With LDA, we obtain for Cs2AuSbI6 (P4/mmm) (remark: doubtful: it includes the strain energy of another functional's geometry) a ΔE_f of -1.0 eV atom⁻¹.
With MACE-MPA-0 (machine-learned potential), we obtain for trigonal InGaAlP3 (#156) (remark: without LO-TO splitting) an ω_max(Γ) of 423 cm⁻¹.
Calculations on Ta5NbC3 (Cm) (-3% biaxial strain in the (100) plane) with optB88-vdW yield a density of states N(E) averaged over approximately E_F ± 0.2 eV of 0.268 states/eV per atom.
With PBEsol, we obtain for triclinic Na4TeO5 (#2) (+1.2% biaxial strain parallel to (001)) a unit-cell parameter a of 5.774 Å, a b lattice parameter of 5.807 Å, a c lattice constant of 8.507 Å, a mass density of 3.955 g/cm^3, a mean distance to the closest neighbouring atom of 2.103 Å and a minimum distance from O to its nearest neighbors of 1.913 Å. Measurements on Na4TeO5 (P-1) find a = 5.563, b = 5.714, c = 8.462 Å (on the paper's own axes).
Calculations on tetragonal Cd4ZnSe5 (#119) (under uniaxial strain of +1.6% in the [001] direction) with r²SCAN yield a mean atomic volume of 28 Å³/atom.
With PBEsol, we obtain for Ba2InNbO6 (P4/mmm) (+2% biaxial strain in the (001) plane) (remark: doubtful: the gap is so narrow that the bands may be inverted) a harmonic mean of the directional hole effective masses of 0.669 m0.
With PBE0@PBE, we obtain for monoclinic Mo4S4SeTe3 (#6) a computed direct gap E_g,dir of 2.275 eV.
With PET-OMat-S (machine-learned potential), we obtain for hexagonal Cr3TaNb2C6 (#174) a ΔE_f of 0.1 eV atom⁻¹.
With PBE+D3, we obtain for tetragonal MgZnF4 (#141) (at p = 5 GPa) (remark: doubtful) a harmonic mean of the directional hole effective masses of 2.323 m0.
With rSCAN, we obtain for monoclinic Pb2Sn4S3Se3 (#6) (under uniaxial strain of -1.5% in the [001] direction) a computed band gap of 0.7 eV.
With PBEsol, we obtain for zinc selenide (ZnSe) (+0.5% biaxial strain parallel to (001)) a mean atomic volume of 22 Å³/atom. When unstrained ZnSe (F-43m) is measured, the volume is 22.55 Å³/atom (diffraction).
With PET-OMAD-S (machine-learned potential), we obtain for orthorhombic WRe3B8 (#44) (-1.2% biaxial strain parallel to (001)) a strain energy of 6.629 meV atom⁻¹ and a mean biaxial stress (tension positive) of -10.03 GPa.
Calculations on monoclinic Al4AsSb3 (#8) (at p = 0.5 GPa) with PBEsol yield a harmonic mean of the directional hole effective masses of 0.190 m0.
Calculations on tetragonal Zr2GeSiO8 (#115) (+3% biaxial (100) strain at constant perpendicular cell length) with PBEsol (remark: doubtful) yield a harmonic mean of the directional hole effective masses of 2.529 m0.
Calculations on rhombohedral GaCdInO4 (#160) with SevenNet-0 (machine-learned potential) (remark: without LO-TO splitting) yield an ω_max(Γ) of 560 cm⁻¹.
Calculations on indium antimonide (InSb) (under uniaxial strain of -1% in the [111] direction) with r2SCAN+rVV10 yield a mean atomic volume of 35 Å³/atom. When unstrained InSb (F-43m) is measured, the volume is 33.98 Å³/atom (diffraction).